DFT results

When sodium titanium bromide (NaTiBr4) (P2/m) is calculated with r2SCAN+U+rVV10, the site-projected magnetic moment of Ti is 0.89 Bohr magnetons. When strontium thorium plutonium nitride (Sr3Th2PuN6) (C2/m) is calculated with r2SCAN, the site-projected magnetic moment of Pu is 3.73 Bohr magnetons. We ran r2SCAN on intermetallic Ni2PdPt (Cmmm) and found that its site-projected magnetic moment of Ni is 0.97 Bohr magnetons, its site-projected magnetic moment of Pd is 0.34 Bohr magnetons and its site-projected magnetic moment of Pt is 0.36 Bohr magnetons. When Tl3Cu2Br4Cl2 (I4/mmm) is calculated with r2SCAN+rVV10, the site-projected magnetic moment of Cu is 0.09 Bohr magnetons. We ran r2SCAN+U on magnesium cobalt neptunium oxide (Mg2CoNpO6) (R3) and found that its site-projected magnetic moment of Co is 2.58 Bohr magnetons and its site-projected magnetic moment of Np is 1.17 Bohr magnetons. We ran r2SCAN+rVV10 on lithium silver cerium chloride (LiAg2CeCl8) (P2/m) and found that its site-projected magnetic moment of Ag is 0.21 Bohr magnetons. When Ba3CeU2O9 (P3m1) is calculated with r2SCAN+U, the site-projected magnetic moment of Ce is -0.92 Bohr magnetons. When silver hafnium fluoride (Ag2HfF7) (C2/c) is calculated with r2SCAN, the site-projected magnetic moment of Ag is 0.32 Bohr magnetons. We ran r2SCAN on lithium silver copper fluoride (Li4AgCu3F12) (Im-3) and found that its site-projected magnetic moment of Ag is -0.13 Bohr magnetons, its site-projected magnetic moment of Cu is 0.56 Bohr magnetons and its site-projected magnetic moment of F is 0.04 Bohr magnetons. We ran r2SCAN on Y4Co16B3C (P-6m2) and found that its site-projected magnetic moment of C is -0.03 Bohr magnetons. When yttrium manganese chromium oxide (YMnCrO6) (P-31c) is calculated with r2SCAN+U, the site-projected magnetic moment of Mn is 2.57 Bohr magnetons, the site-projected magnetic moment of Cr is 1.14 Bohr magnetons and the site-projected magnetic moment of O is -0.05 Bohr magnetons. When magnesium niobium vanadium oxide (Mg30NbVO32) (P4/mmm) is calculated with r2SCAN+U, the site-projected magnetic moment of Nb is 1.43 Bohr magnetons and the site-projected magnetic moment of V is -2.23 Bohr magnetons. We ran r2SCAN on intermetallic Mn2RuPt9 (P4/mmm) and found that its site-projected magnetic moment of Mn is 4.13 Bohr magnetons and its site-projected magnetic moment of Ru is 2.20 Bohr magnetons. When francium copper vanadium telluride (Fr2Cu2VTe4) (C222) is calculated with r2SCAN+rVV10, the site-projected magnetic moment of V is 1.44 Bohr magnetons and the site-projected magnetic moment of Te is -0.06 Bohr magnetons. When intermetallic YMgCo4 (F-43m) is calculated with r2SCAN, the site-projected magnetic moment of Y is -0.29 Bohr magnetons, the site-projected magnetic moment of Mg is -0.11 Bohr magnetons and the site-projected magnetic moment of Co is 1.72 Bohr magnetons. As measured, it has an ordered moment of 1 μB (for Co, spontaneous magnetization per Co atom). We ran r2SCAN on Ca2Eu2P2O (I4/mmm) and found that its site-projected magnetic moment of Eu is 6.77 Bohr magnetons and its site-projected magnetic moment of P is -0.08 Bohr magnetons.